Au in Fm-3m was studied in EAM (force field), where its mean atomic volume equals 18 Å^3/atom. Experimentally, it has a volume of 16.88 Å³/atom (293 K, diffraction). AgIn intermetallic in Pm, monoclinic was studied in LDA, where its mean atomic volume equals 19 Å^3/atom. Within PET-OMat-S (machine-learned potential), TiVO4 (titanium vanadium oxide) in Cmmm, orthorhombic is found to have a mean atomic volume of 11 Å^3/atom. Within vdW-DF, AlGaPAs in Pmc21 is found to have a mean atomic volume of 23 Å^3/atom. Fe3NiAs2 (iron nickel arsenide) in Pmn2_1, orthorhombic was studied in MACE-MPA-0 (machine-learned potential), where its mean atomic volume equals 13 Å^3/atom. Within GGA-PBE, Sc2AlN3 (scandium aluminum nitride) in Immm, orthorhombic is found to have a mean atomic volume of 11 Å^3/atom. Within PBE+D3, LiAgSnAs2 (lithium silver tin arsenide) in P-4m2, tetragonal is found to have a mean atomic volume of 23 Å^3/atom. Within Stillinger-Weber (force field), Zn2SSe in P3m1, trigonal is found to have a mean atomic volume of 21 Å^3/atom. Within PET-OMAD-S (machine-learned potential), Sc2Y intermetallic in R-3m, rhombohedral is found to have a mean atomic volume of 26 Å^3/atom. HfTiSi4 in Pm was studied in SevenNet-l3i5 (machine-learned potential), where its mean atomic volume equals 15 Å^3/atom. Cd5SSe2Te2 in R3m, rhombohedral was studied in GGA-PBE, where its mean atomic volume equals 32 Å^3/atom. Within SevenNet-l3i5 (machine-learned potential), WAu intermetallic in Pm-3m, cubic is found to have a mean atomic volume of 17 Å^3/atom.